First-principles data

Tersoff (force field) gives Ge7Si [C2/m, no. 12] (+0.5% biaxial strain in the (001) plane) an atomic volume of 22.5 Å3/atom. DFT-PBE gives InMg5 [P-62m, no. 189] (+0.75% uniaxial strain along [0001]) an atomic volume of 23.0 Å3/atom. rev-vdW-DF2 gives GeSiCSn [P3m1, no. 156] (at 2 GPa) an atomic volume of 17.9 Å3/atom. DFT-PBE predicts that LiBS2 [R3m] (at 4 GPa) has an atomic volume of 14.5 Å3/atom. DFT-r2SCAN predicts that Zr2Nb3N5 [R-3m] has an atomic volume of 11.2 Å3/atom. DFT-PBE predicts that SnCoNb [F-43m, no. 216] (-1.5% biaxial strain in the (001) plane) has an atomic volume of 17.3 Å3/atom. In the lab, unstrained SnCoNb (F-43m) shows a volume of 17.57 Å³/atom (diffraction). DFT-PBEsol predicts that NbTa2VO8 [Pmmm, no. 47] has an atomic volume of 11.4 Å3/atom. PET-OMat-S (machine-learned potential) gives Ti2SiGe [Pmmm, no. 47] an atomic volume of 15.5 Å3/atom.